Simulation summary

Formula, Space group, System, Functional, Remark, ω_max(Γ) [cm⁻¹], measured
Ag1 Cd2 In1 Se4, #8, -, PET-OMAD-S (machine-learned potential), without LO-TO splitting, 213, -
MoIrSi, Pnma, -, PET-OMat-S (machine-learned potential), without LO-TO splitting, 445, -
Au1 Ga5 La3, #189, -, PET-OMat-S (machine-learned potential), without LO-TO splitting, 156, -
Fe8 Mg1 V3, #160, -, MACE-MPA-0 (machine-learned potential), without LO-TO splitting, 334, -
In5 Ir2, #15, -, PET-OMat-S (machine-learned potential), without LO-TO splitting, 207, -
Ni5 Zn1, #65, -, GGA-PBEsol, without LO-TO splitting, 294, -
Ge1 Ru2, #189, -, HSE, without LO-TO splitting, 342, -
Cu1 Tl5, #123, -, SevenNet-0 (machine-learned potential), without LO-TO splitting, 61, -
S3 Sn4 Te1, #38, -, PET-MAD-S 1.6 (machine-learned potential), doubtful: it relaxed to a cell whose proportions differ from the given one's by over 8%; without LO-TO splitting, 242, -
Ir1 P1 Sb1, #14, -, GGA-PBEsol, without LO-TO splitting, 469, -
F1 O3 Pb2 Sc1, #129, -, GGA-PBEsol, without LO-TO splitting, 565, -
Cr8Co6PdPt, P2/m, -, SevenNet-l3i5 (machine-learned potential), doubtful: it relaxed to a cell whose proportions differ from the given one's by over 8%; without LO-TO splitting, 317, -
Al1 Cu2 Fe1 O4, #164, -, PET-OMat-S (machine-learned potential), without LO-TO splitting, 766, -
carbon dioxide, #136, at 4 gigapascals, HSE06+D3, without LO-TO splitting, 2442, "CO2 (alpha-CO2 (cubic), Pa-3): highest zone-centre phonon = 2344 cm⁻¹ (film, 65 K, infrared transmission spectroscopy)"
Fe1 Ga2 Mn1 Pt4, #123, -, MACE-MPA-0 (machine-learned potential), without LO-TO splitting, 226, -
O6 Pb2 Ru1 Ta1, #123, -, DFT-LDA, doubtful; without LO-TO splitting, 792, -
Rb2CdTiO4, I-4, -, GGA-PBEsol, without LO-TO splitting, 756, -
Al6 Mg1 Sc1, #123, -, PET-OMat-S (machine-learned potential), without LO-TO splitting, 311, -
PbH3BrClF, Pnma, at 2 GPa, rVV10, without LO-TO splitting, 1852, -
Au1 Tl1, #62, -, HISS, doubtful: it relaxed to a cell whose proportions differ from the given one's by over 8%; without LO-TO splitting, 122, -
GeSeTe, -, "sheet, +0.5% biaxial strain in its plane", GGA-PBEsol, without LO-TO splitting, 247, -
C5 Si3 Ti2, #119, -, MACE-MPA-0 (machine-learned potential), without LO-TO splitting, 698, -
Ag7 In1, #225, -, vdW-DF-C09, without LO-TO splitting, 189, -
Al1 Au6, #148, -, SevenNet-l3i5 (machine-learned potential), without LO-TO splitting, 260, -
Co1 Fe7, #166, -, SevenNet-0 (machine-learned potential), without LO-TO splitting, 225, -
Cr4AuGeC2, P-6m2, -, HSE, without LO-TO splitting, 685, -
Ga1 Hg1 Sb1 Se1, #160, -, SevenNet-l3i5 (machine-learned potential), without LO-TO splitting, 195, -
Al2 Ga2 P1 Sb3, #5, -, GGA-PBEsol, without LO-TO splitting, 395, -
zinc-blende GaSb, F-43m, -1.6% biaxial strain in the (001) plane, GGA-PBEsol, "doubtful: differences from other cells or methods may come from unequal k-meshes, smearings or other settings; without LO-TO splitting", 226, "GaSb (F-43m): highest zone-centre phonon = 226 cm⁻¹ (by Raman scattering, on a bulk sample)"
Mo1 Nb1, #221, -, HSE12s, without LO-TO splitting, 265, -
Au1 Co1 S2, #194, -, MACE-MPA-0 (machine-learned potential), without LO-TO splitting, 366, -
Ag3 Cu1 La1 Si2, #38, -, PET-OMat-S (machine-learned potential), without LO-TO splitting, 378, -